hexagonal Li3P (P63/mmc): calculated and measured properties

Lattice constant a: calculated: PBEsol 4.201 Å; HSE06 4.205 Å; PBE 4.228 Å | measured: 4.273 Å (Na3As type); 4.229 Å (167 K, diffraction); 4.27 Å (DO18)
Volume: calculated: PBE 14.7 Å³/atom; LAK 14.56 Å³/atom; PBE+D3 13.89 Å³/atom; PBEsol+D3(BJ) 13.7 Å³/atom; LDA 13.7 Å³/atom; PET-MAD-S 1.6 (machine-learned potential) 14.71 Å³/atom; PET-MAD-S 1.6+D3(BJ) (machine-learned potential) 14.17 Å³/atom; PET-OMAD-S (machine-learned potential) 14.33 Å³/atom; AFQMC on the volume (with the RPA's size correction and r²SCAN's curve) 14.53 Å³/atom; HSE06 14.39 Å³/atom; CHGNet 0.3.0 (machine-learned potential) 14.88 Å³/atom; PBEsol 14.35 Å³/atom; RPBE 15.29 Å³/atom; r2SCAN 14.63 Å³/atom | measured: 14.63 Å³/atom (167 K, diffraction)
Lattice constant c: calculated: PBEsol 7.505 Å; PBE 7.555 Å; HSE06 7.517 Å; r2SCAN 7.547 Å | measured: 7.595 Å (Na3As type)
Bulk modulus: calculated: r²SCAN+rVV10 42 GPa; PBEsol 41.27 GPa; PET-OMat-S (machine-learned potential) 39.91 GPa; PBE 40.66 GPa; AFQMC on the volume (with the RPA's size correction and r²SCAN's curve) 41 GPa; r2SCAN 41 GPa; WC 40.46 GPa; PET-OMAD-S (machine-learned potential) 39.79 GPa | measured: 30 GPa (hexagonal Na3As-type, powder, 300 K, XRD pressure-volume data)
Density: calculated: r²SCAN+rVV10 1.48 g/cm³; LAK 1.48 g/cm³; HSE06 1.494 g/cm³; r2SCAN 1.47 g/cm³; PBEsol 1.5 g/cm³; PBE 1.453 g/cm³ | measured: 1.43 g/cm³ (Na3As type, 298 K); 1.44 g/cm³ (hexagonal, calculated from X-ray cell)